DFT results

* YCoF<sub>6</sub> in R-3, #148, on the lattice of InCoF6: hybrid DFT (HSE06) largest single-site spin moment (m<sub>max</sub>) 3.330 μB
* Cu<sub>2</sub>CoCrO<sub>4</sub> in C2/m, #12, +1.2% biaxial strain in the (001) plane: hybrid DFT (HSE06) largest single-site spin moment (m<sub>max</sub>) 2.839 μB
* corundum-type V2O3 in R-3c, -2.4% biaxial strain in the (10-10) plane: hybrid DFT (HSE06) largest single-site spin moment (m<sub>max</sub>) 1.645 μB, ΔE vs. the undeformed cell 12.30 meV atom⁻¹, average in-plane stress (tensile positive) -8.096 GPa [observed: unstrained V2O3 (R-3c): ordered moment = 1.2 μB (for V)]
* YCrF<sub>6</sub> in R-3, #148, on the lattice of BiCrF6: r2SCAN+rVV10 largest single-site spin moment (m<sub>max</sub>) 2.549 μB
* AgMnO<sub>2</sub> in C2/m, #12, -1% biaxial strain in the (100) plane: hybrid DFT (HSE06) (remark: not the ground state) largest single-site spin moment (m<sub>max</sub>) 3.506 μB, ΔE vs. the undeformed cell 1.774 meV atom⁻¹, average in-plane stress (tensile positive) -2.201 GPa
* stannite-type CuMn<sub>2</sub>InSe<sub>4</sub> in I-42m, #121: DFT-PBEsol largest single-site spin moment (m<sub>max</sub>) 4.001 μB
* defect chalcopyrite CoGa<sub>2</sub>S<sub>4</sub>: DFT (r2SCAN) largest single-site spin moment (m<sub>max</sub>) 2.403 μB
* CaVZnF<sub>6</sub> in P312, #149: LDA+U largest single-site spin moment (m<sub>max</sub>) 2.638 μB
* EuAuGe in P-6m2, #187: PBEsol+SOC largest single-site spin moment (m<sub>max</sub>) 6.436 μB, largest absolute orbital contribution to an atom's magnetic moment 0.469 μB
* Ba<sub>2</sub>V<sub>2</sub>Se<sub>2</sub>OF<sub>2</sub> in I4/mmm, #139, +1.5% uniaxial strain along [100], other dimensions held: r2SCAN+D3(BJ) (remark: not the ground state) largest single-site spin moment (m<sub>max</sub>) 2.374 μB, ΔE vs. the undeformed cell 2.068 meV atom⁻¹, σ (uniaxial, tension positive) 2.283 GPa
* CoBa<sub>2</sub>I<sub>6</sub> in C2/m, #12: PBEsol+SOC largest single-site spin moment (m<sub>max</sub>) 2.316 μB, largest absolute orbital contribution to an atom's magnetic moment 0.232 μB
* GdCuOSe in P4/nmm, #129, +1.5% uniaxial strain along [100]: PBEsol+SOC largest single-site spin moment (m<sub>max</sub>) 6.720 μB, largest absolute orbital contribution to an atom's magnetic moment 0.027 μB
* Mg3NiO4 in Pm-3m, +1.5% uniaxial strain along [110]: DD-RSH-CAM largest single-site spin moment (m<sub>max</sub>) 1.820 μB
* GdAlO<sub>3</sub> in R-3c, #167: hybrid DFT (HSE06) largest single-site spin moment (m<sub>max</sub>) 6.940 μB [observed: GdAlO3 (Pnma): ordered moment = 6.1 μB (for Gd, below 0.83 of the Néel temperature, neutron diffraction)]
* defect chalcopyrite MnGa<sub>2</sub>S<sub>4</sub>, -3% biaxial strain in the (001) plane: rVV10+U largest single-site spin moment (m<sub>max</sub>) 4.497 μB
* Cs<sub>2</sub>RuClBr<sub>5</sub> in I4mm, #107: HSE12s largest single-site spin moment (m<sub>max</sub>) 1.639 μB
* alpha-O, at 4.5 GPa: r2SCAN+D3(BJ) largest single-site spin moment (m<sub>max</sub>) 0.658 μB
* MnBeZn<sub>2</sub>O<sub>4</sub> in I-42m, #121, on the lattice of MgBeZn2O4: PBE0 largest single-site spin moment (m<sub>max</sub>) 4.220 μB
* Cd<sub>2</sub>MnS<sub>3</sub> in P6<sub>3</sub>mc, #186: PBE0 (remark: not the ground state) largest single-site spin moment (m<sub>max</sub>) 4.528 μB
* rhombohedral BiFeO<sub>3</sub> in R3c, #161, -0.5% uniaxial strain along [0001]: mBJ largest single-site spin moment (m<sub>max</sub>) 4.002 μB [observed: BiFeO3 (R3c): ordered moment = 3.9 μB (for Fe, give or take 0.2, including the spin that spreads onto neighbouring oxygen, at 5 K, by inelastic neutron scattering, on a single crystal)]
* monoclinic NiWO<sub>4</sub>, +3% biaxial strain in the (100) plane: vdW-DF2 (remark: not the ground state) largest single-site spin moment (m<sub>max</sub>) 1.579 μB, ΔE vs. the undeformed cell 15.27 meV atom⁻¹, average in-plane stress (tensile positive) 7.147 GPa [observed: NiWO4 (P2/c): ordered moment = 2.25 μB (for Ni, by neutron diffraction, on a single crystal)]
* WV<sub>3</sub>S<sub>8</sub> in P-6m2, #187, on the lattice of WMo3S8: HSE06+D3(BJ) largest single-site spin moment (m<sub>max</sub>) 1.024 μB
* BaCoSO in P2<sub>1</sub>/m, #11: HSEsol largest single-site spin moment (m<sub>max</sub>) 2.521 μB [observed: BaCoSO (orthorhombic, BaZnSO type, Cmcm): ordered moment = 2.75 μB (for Co, neutron powder diffraction)]
* FeCN2 in R-3m, on the lattice of MnCN2: DFT (r2SCAN) largest single-site spin moment (m<sub>max</sub>) 3.567 μB
* CuMoO<sub>4</sub>-III in P-1, #2, -4.5% biaxial strain in the (010) plane: HSE12 (remark: not the ground state) largest single-site spin moment (m<sub>max</sub>) 0.798 μB, ΔE vs. the undeformed cell 30.90 meV atom⁻¹, average in-plane stress (tensile positive) -10.34 GPa
* SrCu<sub>3</sub>O<sub>4</sub> in P4/mmm, #123: hybrid DFT (HSE06) largest single-site spin moment (m<sub>max</sub>) 0.758 μB
* BaNi<sub>2</sub>Sn<sub>2</sub>O<sub>7</sub> in I4/mmm, #139: hybrid DFT (HSE06) (remark: not the ground state) largest single-site spin moment (m<sub>max</sub>) 1.754 μB
* Cr2Ge2STe3 in R3m: hybrid DFT (HSE06) largest single-site spin moment (m<sub>max</sub>) 4.060 μB
* Na<sub>2</sub>LiMoF<sub>6</sub> in Fm-3m, #225: LDA (VWN) largest single-site spin moment (m<sub>max</sub>) 1.899 μB
* CaMg<sub>2</sub>VO<sub>4</sub> in Cmmm, #65: r2SCAN+SOC (remark: not the ground state) largest single-site spin moment (m<sub>max</sub>) 2.592 μB, largest absolute orbital contribution to an atom's magnetic moment 0.022 μB
* V<sub>2</sub>HfWS<sub>8</sub> in Pmm2, #25: HISS largest single-site spin moment (m<sub>max</sub>) 1.335 μB
* 1T-Gd2CCl2 in P-3m1: HSE06+D3(BJ) largest single-site spin moment (m<sub>max</sub>) 7.005 μB